DFT-LDA gives tin molybdenum oxide (SnMoO5) (space group P21/m, no. 11) (biaxial ε_∥ = -0.8%, (001) plane) (remark: doubtful) a hole mass (harmonic mean over directions) of 3.075 m_e. DFT (PBEsol) predicts that HfWN2 (space group P-6m2) (remark: without LO-TO splitting) has a top optical phonon of 591 cm-1. DFT-LDA predicts that zinc(II) chloride (space group R-3m, no. 166) (remark: without LO-TO splitting) has a top optical phonon of 270 cm-1. DFT (PBE) predicts that TaNb3As2P2 (space group Cm, no. 8) has a volume of 16.8 Å³/atom. r2SCAN meta-GGA predicts that barium lead tin oxide (Ba2PbSn3O9) (space group P4/mmm, no. 123) ([100] axis strained uniaxially by +3%) has a lattice constant c of 12.26 Å, a density of 7.667 g/cm³, a mean distance to the nearest neighbour of 2.225 Å, a shortest distance from O to its first shell of neighbours of 2.018 Å, a longest distance from O to its first shell of neighbours of 2.121 Å and a mean transverse strain of -0.692 %. GFN1-xTB (tight binding) gives GeSi2N4 (space group Pm, no. 6) (biaxial ε_∥ = -1.2%, (001) plane) a hole mass (harmonic mean over directions) of 2.108 m_e, an energy relative to the unstrained cell of 2.940 meV/atom and a mean in-plane stress, positive in tension of -3.349 GPa. DFT (PBE) predicts that Al3As2Sb (space group I-4m2, no. 119) (biaxial ε_∥ = -2%, (001) plane) has a lattice constant a of 4.088 Å, a lattice constant c of 17.98 Å, a density of 3.896 g/cm³, a mean distance to the nearest neighbour of 2.513 Å, a shortest distance from Sb to its first shell of neighbours of 2.628 Å and a longest distance from Sb to its first shell of neighbours of 2.628 Å. PET-OMat-S (machine-learned potential) gives EuGa4 intermetallic (space group I4/mmm, no. 139) a volume of 20.9 Å³/atom. In experiments on EuGa4 (I4/mmm), the volume is 20.94 Å³/atom (diffraction). rev-vdW-DF2 gives TaCo6Ge6 (space group P6/mmm) (remark: doubtful: it includes the strain energy of another functional's geometry) an energy of formation of -0.23 eV/atom. DFT (PBE) gives 4H-elemental silicon (space group P63/mmc, no. 194) a density of 2.284 g/cm³, a mean distance to the nearest neighbour of 2.364 Å, a lattice constant a of 3.858 Å, a lattice constant c of 12.67 Å and a mean distance from the Si site to its 4 nearest neighbours of 2.367 Å. Experiment gives it a = 3.84, c = 12.59 Å (4H, single crystal, X-ray diffraction). Experiment gives Si (cubic, Fd-3m) a density of 2.33 g/cm³ (298 K). DFT (PBE) gives a two-dimensional (2D) nanosheet of molybdenum niobium telluride (MoNbTe4) (lattice parameters set to MoReTe4 values) a density of states within about 0.2 eV of the Fermi level of 0.786 states/eV per atom. r²SCAN+D4 predicts that In2Ga2SSe3 (space group P3m1, no. 156) ([11-20] axis strained uniaxially by -1%) has a computed smallest direct gap of 0.902 eV.